Simulation summary

A neutral lithium interstitial defect (Li_i) in In2GaAlO6 [R3] (supercell size: 40 atoms) was studied in GGA-PBE, where its theoretical largest E_g near the Fermi energy equals 1.993 eV and its theoretical HOMO-LUMO gap equals 0.000 eV.
Within LDA, In3GaS4 [P3m1] is found to have a theoretical largest E_g near the Fermi energy of 0.788 eV and a theoretical HOMO-LUMO gap of 0.788 eV.
A substitutional selenium impurity at the phosphorus site (Se_P) (site 2 of 2) in Na3BP2 [P21/c] (site fraction 1/8) was studied in vdW-DF-cx, where its theoretical largest E_g near the Fermi energy equals 1.157 eV and its theoretical HOMO-LUMO gap equals 0.000 eV.
Within HSE06+D3(BJ), a substitutional carbon impurity at the nitrogen site (C_N) (next to 3 Ga and 1 Sc) in Ga2ScN3 [P63mc] (site fraction 1/24) (remark: doubtful) is found to have a theoretical largest E_g near the Fermi energy of 1.397 eV.
A substitutional bismuth impurity at the selenium site (Bi_Se) in 2H-zinc selenide (1-in-18 doping, with +0.75% equibiaxial strain parallel to (0001)) was studied in HSE (remark: doubtful), where its theoretical largest E_g near the Fermi energy equals 1.071 eV, its net spin magnetic moment per cell equals 1 μB and its highest spin magnetic moment among all atomic sites equals 0.294 μB. In the lab, undoped ZnSe (wurtzite, P63mc) shows a band gap of 2.8 eV (300 K, direct).
Within HSE, Ge5SiN8 [I-4] is found to have a theoretical largest E_g near the Fermi energy of 3.838 eV and a theoretical HOMO-LUMO gap of 3.838 eV.
A substitutional indium impurity at the tin site (In_Sn) in a sheet of SnSb2Te4 (site fraction 1/4) was studied in r²SCAN, where its theoretical largest E_g near the Fermi energy equals 0.479 eV and its theoretical HOMO-LUMO gap equals 0.000 eV.
Within r²SCAN+D3(BJ), S substituting for Se in trigonal Se [P3121] (1 in 27) is found to have a theoretical largest E_g near the Fermi energy of 1.111 eV and a theoretical HOMO-LUMO gap of 1.111 eV. When undoped Se (P3121) is measured, the band gap is 1.8 eV (298 K).
A neutral lithium vacancy defect (Vac_Li) (8-fold site) in lithium boron nitride (Li3BN2) [I41/amd] (supercell size: 24 atoms) was studied in PBE0, where its theoretical largest E_g near the Fermi energy equals 4.245 eV and its theoretical HOMO-LUMO gap equals 0.000 eV.
Cl substituting for S (site 2 of 2) in Cd3S2Se [P3m1] (1 in 8) was studied in BLYP, where its theoretical largest E_g near the Fermi energy equals 0.366 eV and its theoretical HOMO-LUMO gap equals 0.000 eV.
Within GGA-PBE, Pb3SSe2 [C2/m] is found to have a theoretical largest E_g near the Fermi energy of 0.381 eV and a theoretical HOMO-LUMO gap of 0.381 eV.
Within RPBE, W substituting for Mo in Rb2MoO4 [P-1] (1 in 4) is found to have a theoretical largest E_g near the Fermi energy of 4.454 eV and a theoretical HOMO-LUMO gap of 4.454 eV.
A neutral phosphorus-on-aluminum antisite defect (P_Al) in wurtzite aluminum phosphide [P63mc] (supercell size: 36 atoms) was studied in LDA, where its theoretical largest E_g near the Fermi energy equals 0.558 eV and its theoretical HOMO-LUMO gap equals 0.495 eV. Experimentally, undoped AlP (phase not stated) has a band gap of 2.5 eV (at 0 or 4 K).
Within HSE06@PBE, a substitutional carbon impurity at the tin site (C_Sn) in SnSi5 [Cm] (site fraction 1/5) is found to have a theoretical largest E_g near the Fermi energy of 0.911 eV and a theoretical HOMO-LUMO gap of 0.911 eV.
A neutral selenium-on-sulfur antisite defect (Se_S) (site 2 of 3) in SnPtS3Se [P3m1] ((0001) biaxial strain ε = -0.8% (indexed on the ordered crystal's axes), 24 atoms per cell) was studied in HSE06@PBE, where its theoretical largest E_g near the Fermi energy equals 1.044 eV and its theoretical HOMO-LUMO gap equals 1.044 eV.
Neutral interstitial fluorine (F_i) in PbFCl [Pmmn] (biaxially strained by -2% in the (100) plane, cell of 24 atoms) was studied in LDA, where its theoretical largest E_g near the Fermi energy equals 2.696 eV and its theoretical HOMO-LUMO gap equals 0.142 eV. Experiment gives undoped PbFCl (P4/nmm) an optical gap of 4.59 eV (single crystal, transmission edge).
A neutral tungsten vacancy defect (Vac_W) in Li2SnWO6 [R3] (supercell size: 40 atoms) was studied in HSE06@PBE (remark: doubtful), where its theoretical largest E_g near the Fermi energy equals 1.636 eV.
C3Si3N8 [Pm] was studied in PBE0@PBE, where its theoretical largest E_g near the Fermi energy equals 4.568 eV and its theoretical HOMO-LUMO gap equals 4.568 eV.
defect chalcopyrite cadmium thioaluminate was studied in GGA-PBE, where its theoretical largest E_g near the Fermi energy equals 3.055 eV and its theoretical HOMO-LUMO gap equals 3.055 eV. In experiments on it, the band gap is 4.2 eV (tetragonal, approximate).
MgLa2GeO6 [Pmm2] was studied in PBE0, where its theoretical largest E_g near the Fermi energy equals 5.683 eV and its theoretical HOMO-LUMO gap equals 5.683 eV.
In substituting for Sn in SnGeSiN4 [Cc] (1 in 4) was studied in r²SCANh (remark: doubtful: the moment doesn't fit the electron count, so bands are partly filled on this k-mesh), where its theoretical largest E_g near the Fermi energy equals 2.257 eV, its theoretical HOMO-LUMO gap equals 0.000 eV, its net spin magnetic moment per cell equals 0.748 μB and its highest spin magnetic moment among all atomic sites equals 0.169 μB.
A neutral zirconium vacancy defect (Vac_Zr) in zirconium(IV) nitride (Zr3N4) [I-43d] (supercell size: 28 atoms) was studied in GGA-PBE, where its theoretical largest E_g near the Fermi energy equals 1.697 eV and its theoretical HOMO-LUMO gap equals 0.000 eV. In the lab, undoped Zr3N4 (phase not stated) shows a band gap of 2.2 eV (approximate value).
A substitutional aluminum impurity at the cadmium site (Al_Cd) in cadmium antimonide (CdSb) [Pbca] (with 12.5% aluminum) was studied in r²SCAN, where its theoretical largest E_g near the Fermi energy equals 0.267 eV and its theoretical HOMO-LUMO gap equals 0.000 eV. When undoped CdSb (Pbca) is measured, the band gap is 0.5 eV.
Within HSE, Au substituting for Pb in a sheet of PbFI (under +1.5% of biaxial strain in its plane, 1 in 8) (remark: doubtful: the moment doesn't fit the electron count, so bands are partly filled on this k-mesh) is found to have a theoretical largest E_g near the Fermi energy of 1.415 eV, a theoretical HOMO-LUMO gap of 0.000 eV, a net spin magnetic moment per cell of 0.500 μB and a highest spin magnetic moment among all atomic sites of 0.142 μB.